Calculated properties

DFT-r2SCAN run on CsNa2PO4 [No. 121] finished: formation energy = -2.29 eV/atom
DFT-r2SCAN run on Y4AsC2Se [No. 10] finished: formation energy = -1.19 eV/atom
r2SCAN+D3(BJ) run on MgCuO2 [I4mm] (remark: doubtful) finished: formation energy = -1.59 eV/atom
AM05 run on Na2H4GaO4Cl [No. 129] (remark: doubtful: it includes the strain energy of another functional's geometry) finished: formation energy = -1.52 eV/atom
MACE-MPA-0 (machine-learned potential) run on CrCo5Cu2 [No. 139] finished: formation energy = 0.12 eV/atom
DFT-HSE06 run on Sc5Si4 [No. 12] finished: formation energy = -0.82 eV/atom
MACE-MPA-0 (machine-learned potential) run on Ba2CuCd4Al3 [No. 115] finished: formation energy = -0.16 eV/atom
r2SCAN+rVV10 run on Co2Cu2Al3 [I4mm] (remark: doubtful: it includes the strain energy of another functional's geometry) finished: formation energy = -0.29 eV/atom
PBEsol+D3(BJ) run on AgInSe2 [No. 166] (remark: doubtful: it includes the strain energy of another functional's geometry) finished: formation energy = -0.31 eV/atom; vs observed: AgInSe2 (I-42d): formation enthalpy -241.8 kJ/mol, or -0.6265 eV/atom
DFT-PBEsol run on Pb2CrReO6 [No. 225] (remark: doubtful) finished: formation energy = -1.50 eV/atom
DFT-r2SCAN run on Rb2InBr4Cl [No. 107] finished: formation energy = -1.68 eV/atom
mBEEF run on Hf3AlAs [No. 63] (remark: doubtful: it includes the strain energy of another functional's geometry) finished: formation energy = -0.45 eV/atom
optB88-vdW run on CsFe2Sb2 [No. 139] (remark: doubtful: it includes the strain energy of another functional's geometry) finished: formation energy = -0.08 eV/atom
DFT-r2SCAN run on Co3P2O8 [No. 64] finished: formation energy = -1.88 eV/atom
MS1 run on BaMoSbO6 [P-31c] (remark: doubtful: it includes the strain energy of another functional's geometry) finished: formation energy = -2.13 eV/atom
DFT-r2SCAN run on CrW2CN2 [I4/mmm] finished: formation energy = 0.00 eV/atom
LAK run on Rb2NbO3F [No. 107] finished: formation energy = -2.90 eV/atom
DFT-r2SCAN run on ordered CdSe0.5Te0.5 [No. 156] finished: formation energy = -0.64 eV/atom
RPA@PBEsol run on TiNbV2N4 [No. 123] (remark: doubtful: it includes the strain energy of another functional's geometry) finished: formation energy = -1.18 eV/atom
DFT-HSE06 run on Fe2RhCo2NiGa2 [No. 115] finished: formation energy = -0.54 eV/atom
DFT-HSE06 run on MgCu2TiTe4 [I-4] finished: formation energy = -0.55 eV/atom
N12 run on Y2Pt3PdZn2 [No. 156] finished: formation energy = -0.85 eV/atom
DFT (LDA) run on CO2 [No. 136], started as P42/mnm (remark: doubtful: it includes the strain energy of another functional's geometry) finished: formation energy = -1.41 eV/atom
MACE-MPA-0 (machine-learned potential) run on Ca3GdNP2 [No. 71] finished: formation energy = -1.22 eV/atom
DFT-HSE06 run on Pd2Ni13 [No. 2] (remark: doubtful: it includes the strain energy of another functional's geometry) finished: formation energy = -0.13 eV/atom
SevenNet-0 (machine-learned potential) run on Al3Se3S [No. 166] finished: formation energy = -0.82 eV/atom
DFT (LDA) run on Cs2NaCoC6N6 [Fm-3m] (remark: doubtful: it includes the strain energy of another functional's geometry) finished: formation energy = -0.17 eV/atom
DFT-r2SCAN run on Mg3Zn3SeTe5 [P3m1] finished: formation energy = -0.81 eV/atom
PET-OMat-S+D3(BJ) (machine-learned potential) run on ordered BeS0.2Te0.8 [No. 44] finished: formation energy = -0.44 eV/atom
DFT-r2SCAN run on VSi2 [No. 62] finished: formation energy = -0.31 eV/atom; vs observed: VSi2 (P6422): formation enthalpy -112 kJ/mol (give or take 0.021, by high-temperature calorimetry)
r2SCAN+rVV10 run on HfMnAu6 [No. 12] (remark: doubtful: it includes the strain energy of another functional's geometry) finished: formation energy = -0.35 eV/atom
RPA@PBEsol run on MoNi2 [No. 191] (remark: doubtful: it includes the strain energy of another functional's geometry) finished: formation energy = -0.01 eV/atom